indium monoselenide (InSe) (space group C2/m, no. 12) (-0.75% (100) biaxial strain) was studied in PET-MAD-S 1.6+D3(BJ) (machine-learned potential) (remark: doubtful: it relaxed to a cell whose proportions differ from the given one's by over 8%; without LO-TO splitting), where its maximum zone-center phonon frequency (no LO-TO splitting) equals 229 cm^-1. Measurements on unstrained InSe (gamma (layered), R3m) find a highest zone-centre phonon of 227 cm⁻¹ (Raman).

CuAl2AsS2 (space group I-4m2) was studied in r2SCAN (remark: without LO-TO splitting), where its maximum zone-center phonon frequency (no LO-TO splitting) equals 457 cm^-1.

ordered Sn0.375Si0.625 (space group I-42m, no. 121) was studied in HSE12 (remark: without LO-TO splitting), where its maximum zone-center phonon frequency (no LO-TO splitting) equals 469 cm^-1.

Mo2P3 (space group P-6m2, no. 187) (+0.75% (0001) biaxial strain) was studied in PBEsol (remark: without LO-TO splitting), where its maximum zone-center phonon frequency (no LO-TO splitting) equals 557 cm^-1.